r2SCAN gives Ba3HfO4(O2) (P2/m, No. 10) an atomic volume of 17.4 Å³ per atom.
r2SCAN predicts that Al7Ta16NbO48 (Fmmm, No. 69) has an atomic volume of 10.9 Å³ per atom.
r2SCAN gives NiHf7O16 (C2/c) an atomic volume of 11.7 Å³ per atom.
r2SCAN+rVV10 predicts that Sr13Pd2 (P-1, No. 2) has an atomic volume of 49.0 Å³ per atom.
r2SCAN predicts that La3ScZrN5 (P2/m, No. 10) has an atomic volume of 15.4 Å³ per atom.
r2SCAN+U predicts that FeTi4Ge3O16 (Pmmm, No. 47) has an atomic volume of 10.0 Å³ per atom.
r2SCAN predicts that Ni2Au3Zn2Ga (P4/nmm, No. 129) has an atomic volume of 14.2 Å³ per atom.
r2SCAN predicts that La3Sb2Se3 (P21/m) has an atomic volume of 30.9 Å³ per atom.
Measurements on BaZnSi (P63/mmc) find a volume of 26.90 Å³/atom (diffraction). r2SCAN predicts that BaZnSi (P-6m2, No. 187) has an atomic volume of 26.7 Å³ per atom.
r2SCAN gives SrCaTiO4 (P4/nmm, No. 129) an atomic volume of 13.0 Å³ per atom.
PBEsol gives K2Th2O5 (C2/m) an atomic volume of 19.6 Å³ per atom.
r2SCAN predicts that Mg2Au3TaO6 (C2/m, No. 12) has an atomic volume of 12.8 Å³ per atom.
In the lab, ZnCr2S4 (Fd-3m) shows a volume of 17.78 Å³/atom (diffraction). r2SCAN predicts that spinel ZnCr2S4 (Fd-3m) has an atomic volume of 17.9 Å³ per atom.
r2SCAN predicts that BaAg3Al2 (Cmcm, No. 63) has an atomic volume of 22.4 Å³ per atom.
r2SCAN predicts that Mn15Co21Zn2 (P-1, No. 2) has an atomic volume of 11.7 Å³ per atom.
r2SCAN gives SrCa2CdS4 (Cmmm, No. 65) an atomic volume of 23.4 Å³ per atom.
r2SCAN+rVV10 predicts that MoGaAl (Cmcm, No. 63) has an atomic volume of 14.9 Å³ per atom.
r2SCAN predicts that Pb3SnO8 (Immm, No. 71) has an atomic volume of 13.6 Å³ per atom.
rev-vdW-DF2 gives Li3IrPd4Zn4In4 (Fm-3m, No. 225) an atomic volume of 15.8 Å³ per atom.
r2SCAN gives Sc3Hf2B4N3 (P63/mmc, No. 194) an atomic volume of 10.7 Å³ per atom.
HSE06 gives Mg4VO5 (I4/m) an atomic volume of 9.4 Å³ per atom.
r2SCAN predicts that YSb3S4Br4 (Pm, No. 6) has an atomic volume of 28.0 Å³ per atom.
r2SCAN gives V5B6 (Cmmm, No. 65) an atomic volume of 8.6 Å³ per atom.
r2SCAN+rVV10 predicts that CsTeO2F (P21/c, No. 14) has an atomic volume of 21.5 Å³ per atom.
PBEsol predicts that YScZrPbB3N (P-6m2, No. 187) has an atomic volume of 13.8 Å³ per atom.
r2SCAN gives Mg15SnTe16 (I-43m, No. 217) an atomic volume of 34.5 Å³ per atom.
r2SCAN predicts that ScTl2B (R-3m, No. 166) (non-spin-polarized) has an atomic volume of 20.4 Å³ per atom.
r2SCAN predicts that ordered Sn0.5Ge1.5O3 (R3, No. 146) has an atomic volume of 14.6 Å³ per atom.
r2SCAN predicts that CaBiZnVO6 (Pnma, No. 62) has an atomic volume of 14.3 Å³ per atom.
r2SCANh gives Cu2HgIn2S5 (Cm, No. 8) an atomic volume of 22.1 Å³ per atom.
PBEsol predicts that Ta2OsB2 (Pmmn, No. 59) has an atomic volume of 11.7 Å³ per atom.
r2SCAN gives Ni16CuSn3GePTeSe (I4mm, No. 107) an atomic volume of 13.0 Å³ per atom.